How well do first-principles methods describe Dion–Jacobson RbCa2Nb3O10?

Lattice constant a: calculated: PBE 3.936 Å | experiment: 3.859 Å (Dion-Jacobson); 3.859 Å (298 K, diffraction)
Volume: calculated: r²SCAN 14.36 Å³/atom; PBE 14.76 Å³/atom; HSE06 14.33 Å³/atom; MACE-MPA-0 (machine-learned potential) 15.01 Å³/atom | experiment: 13.88 Å³/atom (298 K, diffraction)
Lattice constant c: calculated: PBE 15.24 Å | experiment: 14.911 Å (Dion-Jacobson)